First-principles data

wurtzite beryllium oxide (space group P6_3mc), under biaxial strain of +2.4% in the (10-10) plane
functional: PBEsol
volume: 7.1 Å³/atom
experiment: unstrained BeO (P63mc): volume 6.90 Å³/atom (diffraction)

ordered Si0.5Ge0.5 (space group P6_3/mmc)
functional: MACE-MPA-0 (machine-learned potential)
volume: 18.4 Å³/atom

CdS2SeZn2 (space group P3m1), under biaxial strain of +1.2% in the (0001) plane
functional: MACE-MPA-0+D3(BJ) (machine-learned potential)
volume: 22.6 Å³/atom

silicon carbide (space group P-6m2)
functional: PW91
volume: 9.2 Å³/atom
experiment: SiC (R3m): volume 10.34 Å³/atom (diffraction)

FePd (space group P63/mmc)
functional: MEAM (force field)
volume: 13.6 Å³/atom

ordered BaZr0.5Ti0.5O3 (space group Pmm2), external pressure of 6 GPa
functional: PBEsol
volume: 13.3 Å³/atom

double perovskite cesium sodium indium chloride
functional: CHGNet 0.3.0+D3(BJ) (machine-learned potential)
volume: 29.6 Å³/atom

Mg2PdZn (space group P4/mmm)
functional: PBE
volume: 16.9 Å³/atom

Ba2Hf3O9Sr (space group P4/mmm)
functional: MACE-MPA-0 (machine-learned potential)
volume: 14.6 Å³/atom

Al2CoPd4 (space group Pnma)
functional: PBE
volume: 14.3 Å³/atom

Au5CoSn2 (space group Pmm2), at 2.5 GPa
functional: PBE
volume: 18.4 Å³/atom

CNNbW (space group Pmm2), under biaxial strain of -3% in the (010) plane
functional: rev-vdW-DF2
volume: 10.3 Å³/atom

ordered Mg0.25Cd0.25Zn0.5Se (space group Cm)
functional: SevenNet-0 (machine-learned potential)
volume: 26.0 Å³/atom

SbTmZr (space group I4/mmm)
functional: PET-OMat-S (machine-learned potential)
volume: 24.8 Å³/atom

ordered HgS0.5Se0.5 (space group Pmc2_1)
functional: Stillinger-Weber (force field)
volume: 26.6 Å³/atom

gallium bismuthide (space group P6_3/mmc)
functional: LDA
volume: 24.9 Å³/atom

Si11Sn (space group Cm)
functional: GFN1-xTB (tight binding)
volume: 22.7 Å³/atom

ordered Ge0.8Si0.2 (space group C2/m)
functional: PET-OMat-S (machine-learned potential)
volume: 23.1 Å³/atom

ordered In0.8Al0.2Sb (space group R3m)
functional: vdW-DF
volume: 37.5 Å³/atom

TaW3 (space group Ama2)
functional: PBE+SOC
volume: 16.7 Å³/atom

ordered In0.5Ga0.5As0.5P0.5 (space group Cm), under biaxial strain of -3% in the (010) plane
functional: WC
volume: 23.6 Å³/atom

trigonal Te (space group P3121)
functional: PET-OMAD-S+D3(BJ) (machine-learned potential)
remark: doubtful
volume: 29.7 Å³/atom
experiment: volume 33.99 Å³/atom (diffraction)

sodium lanthanum titanate (space group Amm2), under biaxial strain of -1.2% in the (010) plane
functional: SevenNet-0+D3(BJ) (machine-learned potential)
volume: 11.6 Å³/atom

BaNiS2 (space group P4/nmm), +2% strain applied along the [001] axis
functional: WC
volume: 21.1 Å³/atom
experiment: unstrained BaNiS2 (P4/nmm): volume 21.82 Å³/atom (diffraction)

Cr2O3 (space group R-3c), -2% biaxial strain in the (10-10) plane
functional: rigid-ion Morse (force field)
volume: 9.6 Å³/atom
experiment: unstrained Cr2O3 (R-3c): volume 9.65 Å³/atom (diffraction)

In3Al2GaSb3As3 (space group Cm)
functional: PBEsol
volume: 28.6 Å³/atom

zinc silicon nitride (space group R3m)
functional: vdW-DF-C09
volume: 10.6 Å³/atom

beta-quartz germanium dioxide (space group P6_222)
functional: PBE
volume: 17.1 Å³/atom
experiment: GeO2 (P42/mnm): volume 9.20 Å³/atom (diffraction)

O18TlW6 (space group P6mm)
functional: PBEsol
volume: 14.5 Å³/atom

CdH6Li2Sr (space group P4/mmm)
functional: PET-OMat-S (machine-learned potential)
volume: 9.9 Å³/atom

hexagonal molybdenum disilicide
functional: PBE+D2
volume: 13.2 Å³/atom
experiment: MoSi2 (I4/mmm): volume 13.42 Å³/atom (diffraction)

CGe2Pb2Sn (space group P3m1)
functional: PBEsol
volume: 24.6 Å³/atom